Simulation summary

## SiCCl3F3 (space group P21/c)
hybrid DFT (HSE06) results
volume: 30.9 Å³/atom
measured: SiCCl3F3 (C2/m): volume 21.24 Å³/atom (diffraction)

## ThTaC$_2$ (space group No. 166), non-spin-polarized
DFT (r2SCAN) results
volume: 14.4 Å³/atom

## CrB-type ZrNi
r2SCAN+rVV10 results
volume: 16.4 Å³/atom
measured: volume 16.65 Å³/atom (diffraction)

## luzonite-type InGa$_3$P$_4$
DFT (r2SCAN) results
volume: 21.5 Å³/atom

## Cd$_3$ZnTe$_4$ (space group No. 215)
r2SCAN+rVV10 results
volume: 32.9 Å³/atom

## CaMgSi (space group No. 62)
DFT (PBEsol) results
volume: 22.3 Å³/atom
measured: volume 22.68 Å³/atom (100 K, diffraction)

## SrGeO3 (space group Pm-3m)
r2SCANh results
volume: 10.9 Å³/atom
measured: SrGeO3 (C2/c): volume 15.91 Å³/atom (293 K, diffraction)

## Ca3Mo2O7 (space group Cc)
r2SCAN+U results
volume: 12.7 Å³/atom

## TbPdGe (space group No. 62)
DFT (r2SCAN) results
volume: 19.5 Å³/atom

## BaCd(SeO$_3$)$_2$ (space group No. 62)
DFT (r2SCAN) results
volume: 16.2 Å³/atom
measured: volume 16.10 Å³/atom (273 K, diffraction)

## MnP-type ZrTe
DFT (r2SCAN) results
volume: 24.8 Å³/atom
measured: volume 24.20 Å³/atom (293 K, diffraction)

## PbSb2O6-type SrSb2O6 (space group P-31m)
DFT (r2SCAN) results
volume: 14.5 Å³/atom
measured: volume 14.35 Å³/atom (294 K, diffraction)

## Cu$_2$BeGeSe$_4$ (space group No. 82)
DFT (r2SCAN) results
volume: 20.3 Å³/atom

## Hg$_3$Mo$_2$O$_9$ (space group No. 11)
hybrid DFT (HSE06) results
volume: 21.3 Å³/atom

## Sc$_6$As$_2$S (space group No. 12)
DFT (r2SCAN) results
volume: 20.3 Å³/atom

## PbMgF$_4$ (space group No. 36)
r2SCAN+rVV10 results
volume: 13.3 Å³/atom